Computed values

| Formula | Space group | System | Method | Remark | Result | experimental value |
|---|---|---|---|---|---|---|
| In3 Li5 Nb5 Rh5 Tl2 | No. 5 | - | r²SCAN+rVV10 | - | average volume per atom 15.7 A^3/atom | - |
| K2Ni2(SO4)3 | P213 | - | r²SCAN+U | the magnetic order is undecided | maximum on-site magnetic moment 1.75 Bohr magnetons; saturation magnetic polarisation Js 0.00 T; min(E_non-FM) − EFM -2 meV per magnetic atom | ordered moment = 2.44 μB (cubic langbeinite, single crystal, for Ni, 0.7 K, pulsed-field magnetization up to 60 T) |
| As4 Sn3 | No. 215 | temperature: 900, bands: hse06, doping: 19 | Boltzmann transport with scattering in proportion to the density of states (r²SCAN's bands fitted to HSE06's, with spin-orbit coupling) | - | n-type Seebeck coefficient S (10¹⁹ cm⁻³, 900 K, DOS-proportional scattering) -308 μV/K; Seebeck coefficient at 900 K and a hole concentration of 10¹⁹ cm⁻³ (scattering rate proportional to the DOS) 517 μV/K | - |
| Co4 La1 Sb9 Sn3 | No. 146 | temperature: 600, bands: hse06, carriers: electrons, doping: 19 | phonons at Γ and the response to a field (r²SCAN+rVV10) | - | relative permittivity εr (static, AMSET input) 55.1; effective phonon energy for polar optical scattering 16 meV | - |
| (10-14) K1 Sb1 Te2 surface | No. 166 | - | r²SCAN+rVV10 | - | specific surface energy 0.27 J/m² | - |
| Ag1 Ga2 S2 Sb1 | No. 36 | - | r2SCAN | - | average volume per atom 24.0 A^3/atom | - |
| Ga1 In1 Te4 Tl2 | No. 121 | - | r²SCAN+rVV10 | - | ΔEf -0.46 eV per atom | - |
| Rh2 W1 | No. 63 | - | r2SCAN | - | ρλ 9.6 10⁻¹⁶ Ω m²; best-axis ρλ product 6.5 10⁻¹⁶ Ω m²; resistivity × electron MFP, worst axis 13.0 10⁻¹⁶ Ω m²; net transport spin polarization along the majority-spin direction 0.00 % | - |
| Y4CoGa3W4O24 | P1 | - | the Bethe-Salpeter equation (on r²SCAN's bands) | - | BSE binding energy of the lowest singlet exciton 1.617 eV; energy of the first non-dark singlet exciton relative to the lowest singlet 1452 meV; singlet–triplet energy gap ΔEST 632.4 meV | - |
| Cd4 Cs2 Hg1 Se8 Sn1 | No. 15 | - | HSE06 | - | calculated bandgap 1.71 eV | - |
| cubic perovskite strontium lithium hydride | - | - | r²SCAN+rVV10 | - | modulus of rigidity 51 GPa; Young's modulus E 111 GPa | - |
| O4 Sb1 Sc1 | No. 65 | - | r2SCAN | - | calculated bandgap 2.35 eV | - |